Computed values

compound; space group; case; functional; remark; n; n_max − n_min; observed
orthorhombic calcium metatantalate; -; -; revPBE; of the electrons alone, at long wavelengths; 2.20; 0.214; -
cubic ceria; -; r2SCAN-D4 optimized structure; r2SCAN; of the electrons alone, at long wavelengths; 2.63; 0.000; refractive index = 2.2 (fluorite, infrared)
LiMnPO4; Pnma; -; PBE+U; of the electrons alone, at long wavelengths; 1.72; 0.0198; refractive index = 1.673 (lithiophilite, olivine type, at 589 nm, middle principal value, natural mineral), size of the birefringence = 0.014 (lithiophilite, at 589 nm, approximate maximum birefringence)
cubic YIG; Ia-3d; -; revPBE; of the electrons alone, at long wavelengths; 2.94; 0.000; refractive index = 2.22 (single crystal, at 1153 nm)
monoclinic Ba3Sr2Ti5O15; C2/m; -; PBE; of the electrons alone, at long wavelengths; 2.56; 0.00246; Ba0.6Sr0.4TiO3 (alloy, Pm-3m): refractive index = 2.25 (film, at 800 nm, Mn-doped)
monoclinic boron carbide; Cm; r2SCAN+rVV10 optimized structure; r2SCAN; of the electrons alone, at long wavelengths; 2.60; 0.0395; B4C (trigonal, R-3m): refractive index = 3.231 (at 589 nm)
columbite magnesium niobate; -; -; revPBE; of the electrons alone, at long wavelengths; 2.19; 0.218; -
β-GaS; P63/mmc; -; PBE; of the electrons alone, at long wavelengths; 2.30; 0.614; refractive index = 2.715 (at 633 nm)
monazite-(Nd) (neodymium phosphate); -; r2SCAN-D4 optimized structure; r2SCAN; of the electrons alone, at long wavelengths; 1.82; 0.0685; refractive index = 1.86 (monazite, at 589 nm, greatest principal value, natural mineral)
copper metaborate CuB2O4; -; r2SCAN+D3 geometry; HSE06; on the structure from r²SCAN+D3, of the electrons alone, at long wavelengths; 1.77; 0.0236; refractive index = 1.75 (at 589 nm), size of the birefringence = 0.0031 (at 800 nm, 293 K, static birefringence at the 1.55 eV probe energy)
trigonal iron(II) bromide; P-3m1; r2SCAN-optimized structure; HSE06; on the structure from r²SCAN, of the electrons alone, at long wavelengths; 1.93; 0.251; -
ilmenite NiTiO3; R-3; -; PBE0; of the electrons alone, at long wavelengths; 2.25; 0.148; -
orthorhombic barium tetratitanate; Pmmn; r2SCAN-D4 optimized structure; r2SCAN; of the electrons alone, at long wavelengths; 2.28; 0.0726; refractive index = 2.41 (orthorhombic, at 589 nm, middle principal value)
monoclinic strontium yttrium niobate; P2_1/c; -; r²SCAN+D3; of the electrons alone, at long wavelengths; 2.06; 0.0106; -
orthorhombic NaV2O5; Pmmn; -; BLYP; of the electrons alone, at long wavelengths; 2.60; 1.40; -
rhombohedral perovskite praseodymium aluminate; -; -; revPBE+D3; of the electrons alone, at long wavelengths; 2.15; 0.0247; -
perovskite potassium magnesium fluoride; -; r2SCAN-optimized structure; r²SCAN with independent particles and HSE06's gap, at long wavelengths; -; 1.41; 0.000; refractive index = 1.404 (powder, at 589 nm, grain immersion)
alpha-Al2O3; R-3c; -; HSEsol; of the electrons alone, at long wavelengths; 1.75; 0.00800; refractive index = 1.76 (sapphire, birefringent), size of the birefringence = 0.008 (corundum, single crystal, visible)
B1 cesium fluoride; -; -; revPBE; of the electrons alone, at long wavelengths; 1.47; 0.000; refractive index = 1.48 (at 390 nm)
scheelite calcium tungstate; -; -; r²SCAN+D3; of the electrons alone, at long wavelengths; 1.91; 0.0122; refractive index = 1.92 (scheelite, at 589 nm, mean index), size of the birefringence = 0.016 (scheelite, single crystal, at 589 nm)
Pb5(PO4)3Cl; P63/m; on the r2SCAN+D4 structure; r2SCAN; of the electrons alone, at long wavelengths; 2.03; 0.00347; refractive index = 2.058 (pyromorphite, at 589 nm), size of the birefringence = 0.012 (pyromorphite, at 589 nm)
dolomite calcium magnesium carbonate; -; -; RPBE; of the electrons alone, at long wavelengths; 1.64; 0.185; refractive index = 1.6 (dolomite, average index), size of the birefringence = 0.179 (dolomite, single crystal, at 589 nm, maximum birefringence)
cubic strontium chloride; -; -; r²SCANh; of the electrons alone, at long wavelengths; 1.64; 0.000; refractive index = 1.6
2H-tin disulfide; P-3m1; r2SCAN+rVV10 optimized structure; r²SCAN+rVV10 with independent particles and HSE06's gap, at 589 nm; -; 2.84; 0.105; refractive index = 2.16 (along c), size of the birefringence = 0.69 (CdI2 type, single crystal, at 690 nm)